MACE-MPA-0 (machine-learned potential) predicts that FeSO4 [Pnma] (+3% uniaxial strain along [001]) has a mean atomic volume of 12.7 A^3/atom. When unstrained FeSO4 (Pnma) is measured, the volume is 11.81 Å³/atom (293 K, diffraction). r2SCAN predicts that PbSb2O6 [R-3m] (at 1.5 GPa) has a mean atomic volume of 12.8 A^3/atom. Experiment gives PbSb2O6 (P-31m) at ambient pressure a volume of 14.49 Å³/atom (diffraction). PBE+D3(BJ) gives orthorhombic AlB7N8 [Pmm2, No. 25] (under 3 GPa pressure) a mean atomic volume of 9.0 A^3/atom. PBEsol gives trigonal GeSi3 [P3m1, No. 156] a mean atomic volume of 20.6 A^3/atom. PBEsol predicts that TaNbAl6 [C2/m] (+3.6% biaxial strain in the (001) plane) has a mean atomic volume of 16.5 A^3/atom. PBEsol gives orthorhombic Li2HSeCl [Imma, No. 74] a mean atomic volume of 19.5 A^3/atom. PET-OMat-S (machine-learned potential) gives tetragonal MnFeNi6 [P4/mmm, No. 123] (under biaxial strain of -2% in the (001) plane) a mean atomic volume of 10.9 A^3/atom. PBEsol gives CaMgF4 [Cmmm] (+1.2% uniaxial strain along [100]) a mean atomic volume of 13.3 A^3/atom. r2SCAN gives tetragonal SrRu2As2 [I4/mmm, No. 139] a mean atomic volume of 19.9 A^3/atom. PET-MAD-S 1.6 (machine-learned potential) predicts that hexagonal ZnPb [P-6m2, No. 187] has a mean atomic volume of 24.4 A^3/atom. PBEsol predicts that KLiNb2O6 [C2] (+2.4% biaxial strain in the (001) plane) has a mean atomic volume of 14.4 A^3/atom. MS2 predicts that BiSb [Fm-3m] has a mean atomic volume of 30.9 A^3/atom. PBE gives tetragonal CsBiNb2O7 [P4/mmm, No. 123] a mean atomic volume of 16.1 A^3/atom. PBE predicts that HfZrO4 [Pc] (+1% uniaxial strain along [001]) has a mean atomic volume of 11.5 A^3/atom. PBE+D3(BJ) predicts that tetragonal barium tetrafluorostannate [P4/nmm, No. 129] has a mean atomic volume of 17.6 A^3/atom. PBE gives triclinic Zn4S2SeTe [P1, No. 1] (P1 configuration, 54% heteroatomic pairs) a mean atomic volume of 23.2 A^3/atom.